Simulation summary

Task: estimate the v2-sregTM result for a neutral Al-on-P antisite in GaAlPAs (Pmm2) (32-atom cell).
Answer: calculated widest gap in the density of states around E<sub>F</sub> 0.490 eV and calculated gap between the highest occupied and lowest unoccupied levels 0.000 eV

Task: estimate the DFT-PBEsol result for IrCo<sub>6</sub>Pt (Pmmm, no. 47).
Answer: cell parameter a 2.588 angstrom, unit cell dimension b 5.197 angstrom and lattice parameter c 6.901 angstrom

Task: estimate the hybrid DFT (HSE06) result for the point defect Li<sub>Ge</sub> in α-cristobalite GeO<sub>2</sub> (P4<sub>1</sub>2<sub>1</sub>2, no. 92) (1/8 substitution).
Answer: calculated widest gap in the density of states around E<sub>F</sub> 3.237 eV, calculated gap between the highest occupied and lowest unoccupied levels 0.397 eV, total magnetic moment per cell 1 Bohr magnetons and highest spin moment of any atom 0.414 Bohr magnetons
Experiment gives undoped GeO2 (rutile, P42/mnm) a band gap of 4.68 eV (10 K, optical absorption).

Task: estimate the EAM (force field) result for CoCu<sub>5</sub>Al (I4mm, no. 107) (remark: without LO-TO splitting).
Answer: highest Γ-point phonon frequency 276 1/cm

Q: What does DFT (r2SCAN) give for the point defect Na<sub>i</sub><sup>×</sup> in Cs<sub>2</sub>NaWF<sub>6</sub> (Fm-3m, no. 225) (30-atom supercell, elemental reference states)?
A: The E<sub>f</sub> is 1.35 eV.

Task: estimate the DFT-PBEsol result for Ti2Mo6Al (C2/m).
Answer: lowest optical phonon frequency at Γ (imaginary shown as negative) 145.4 1/cm

Task: estimate the PET-OMat-S (machine-learned potential) result for Cd<sub>4</sub>ZnS<sub>4</sub>Te (I-4m2, no. 119).
Answer: ΔH<sub>f</sub> -0.61 eV atom⁻¹

Task: estimate the PBEsol+DMFT result for the (010) surface of Co<sub>2</sub>Pt<sub>2</sub>NiAl (C2/m, no. 12) (5.5 Å thick layer).
Answer: largest local d moment surviving at long times in the paramagnet 1.717 Bohr magnetons, maximum equal-time d-shell moment 1.917 Bohr magnetons and quasiparticle mass renormalisation 4.087

Q: What does hybrid DFT (HSE06) give for In substituting for Cd (site 2 of 3) in Cd3Zn2S5 (Cm) (1 in 9)?
A: The calculated widest gap in the density of states around E<sub>F</sub> is 1.950 eV and the calculated gap between the highest occupied and lowest unoccupied levels is 0.000 eV.

Q: What does hybrid DFT (HSE06) give for the (110) surface of Co<sub>4</sub>AgAl<sub>5</sub> (P4/mmm, no. 123) (6.0 Å thick layer)?
A: The workfunction is 4.63 eV.

Q: What does OFR2 give for Sc4Sb2PS (P2/m)?
A: The DOS within ~0.4 eV of E<sub>F</sub> is 0.354 states/eV per atom.

Task: estimate the HISS result for the (100) surface of ZnP<sub>2</sub> (Pna2<sub>1</sub>, no. 33) (4.6 Å thick layer).
Answer: ionisation energy 5.64 eV

Q: What does hybrid DFT (HSE06) give for a film with its surfaces parallel to the (110) planes of Sr<sub>4</sub>Mg<sub>3</sub>Zn<sub>2</sub> (slab thickness of about 8 Å, indexed in the ordered cell, Zn atoms nearest the surface replaced with Cd)?
A: The DOS within ~0.2 eV of E<sub>F</sub> is 0.810 states/eV per atom.

Task: estimate the DFT (r2SCAN) result for the (11-20) surface of SrCaCu<sub>2</sub>P<sub>2</sub> (P-3m1, no. 164) (4.0 Å thick layer).
Answer: nearest-neighbor distance averaged over all atoms 2.422 angstrom, extent of the slab's atomic coordinates along the surface normal 2.205 angstrom and shortest interatomic distance 2.195 angstrom

Q: What does r²SCAN+SOC give for the (100) surface of ScPd<sub>7</sub>Ga<sub>2</sub> (I4/mmm, no. 139) (8.0 Å thick layer)?
A: The workfunction is 4.44 eV.

Task: estimate the EAM (force field) result for the (110) surface of Fe<sub>2</sub>CoNi (Pmmm, no. 47) (6.1 Å thick layer).
Answer: γ<sub>surf</sub> 1.59 J m⁻²

Task: estimate the HSEsol result for the point defect P<sub>C</sub> in Ta<sub>2</sub>CN (P-6m2, no. 187) (1/8 substitution).
Answer: DOS within ~0.4 eV of E<sub>F</sub> 0.386 states/eV per atom

Task: estimate the PET-OMat-S (machine-learned potential) result for the (101) surface of MnFe<sub>2</sub>Ni<sub>3</sub> (P4/mmm, no. 123) (7.2 Å thick layer).
Answer: γ<sub>surf</sub> 2.37 J m⁻²

Task: estimate the DFT (r2SCAN) result for MgY<sub>4</sub>Rh<sub>5</sub> (P4/mmm, no. 123).
Answer: DOS within ~0.4 eV of E<sub>F</sub> 0.408 states/eV per atom

Task: estimate the r²SCAN+D3(BJ) result for In<sub>8</sub>SeS<sub>7</sub> (R3m, no. 160).
Answer: ΔH<sub>f</sub> -0.73 eV atom⁻¹

Q: What does DFT (r2SCAN) give for the point defect Zr<sub>Sn</sub><sup>×</sup> (6-fold site) in ZrCuSn (P31m, no. 157) (27-atom supercell, elemental reference states)?
A: The E<sub>f</sub> is 1.88 eV.

Q: What does rVV10 give for a two-dimensional crystal of Ti<sub>2</sub>Sn<sub>3</sub>S<sub>6</sub>Se<sub>4</sub> (C2/m, no. 12) (1L)?
A: The nearest-neighbor distance averaged over all atoms is 2.532 angstrom, the distance between the outermost atomic planes is 3.375 angstrom, the cell parameter a is 3.655 angstrom and the unit cell dimension b is 16.35 angstrom.

Q: What does hybrid DFT (HSE06) give for the (10-10) surface of NaN3 (R-3m) (10.5 Å film)?
A: The ionisation energy is 4.87 eV.

Q: What does DFT (r2SCAN) give for Ca<sub>2</sub>RuAlO<sub>6</sub> (Fm-3m, no. 225) (remark: not the ground state)?
A: The Poisson's ratio (Hill) is 0.260, the aggregate compressional wave velocity V<sub>P</sub> is 8.545 km/s, the transverse elastic wave velocity in the polycrystal is 4.864 km/s and the elastic-constant Debye temperature T<sub>D</sub> is 726.8 K.

Q: What does DFT (r2SCAN) give for MgCd<sub>4</sub>S<sub>2</sub>Te<sub>3</sub> (R3m, no. 160)?
A: The cell parameter a is 4.429 angstrom, the lattice parameter c is 54.20 angstrom, the ρ<sub>calc</sub> is 4.981 g/cm³, the nearest-neighbor distance averaged over all atoms is 2.636 angstrom and the shortest interatomic distance is 2.433 angstrom.

Task: estimate the hybrid DFT (HSE06) result for the (100) surface of NiBi (Cmcm, no. 63) (7.4 Å thick layer).
Answer: calculated E<sub>gap</sub> 0.00 eV
Experiment gives bulk NiBi (B8_1, P63/mmc) a band gap of 0 eV (a metal, no gap).

Q: What does r²SCAN+SOC give for Rh2ZnB (P2_1/m)?
A: The DOS within ~0.4 eV of E<sub>F</sub> is 0.348 states/eV per atom.

Q: What does rVV10 give for the point defect As<sub>Se</sub> (2-fold site) in PtTeSe<sub>4</sub> (C2/m, no. 12) (1/24 substitution)?
A: The energy of substitution is 0.10 eV.

Task: estimate the DFT (r2SCAN) result for the point defect Ag<sub>Mn</sub> in L21 MnCo<sub>2</sub>Sn (doped with 12.5% silver).
Answer: DOS within ~0.4 eV of E<sub>F</sub> 0.521 states/eV per atom, spin polarisation near the Fermi level -8.42 %, total magnetic moment per cell 40.08 Bohr magnetons and highest spin moment of any atom 3.527 Bohr magnetons

Task: estimate the PBEsol+DMFT result for NiCu (P63/mmc).
Answer: largest local d moment surviving at long times in the paramagnet 0.243 Bohr magnetons, maximum equal-time d-shell moment 1.000 Bohr magnetons and quasiparticle mass renormalisation 1.967

Task: estimate the PET-OMat-S+D3(BJ) (machine-learned potential) result for a neutral Cd vacancy in cubic CdO2 (Pa-3) (24-atom cell, Cd-rich).
Answer: E<sub>f</sub> 3.67 eV

Task: estimate the r²SCAN+SOC result for vanadium at the titanium position in Ti<sub>6</sub>Ir<sub>7</sub>Al<sub>16</sub> (Fm-3m, no. 225) (1/6 substitution).
Answer: energy of substitution 0.61 eV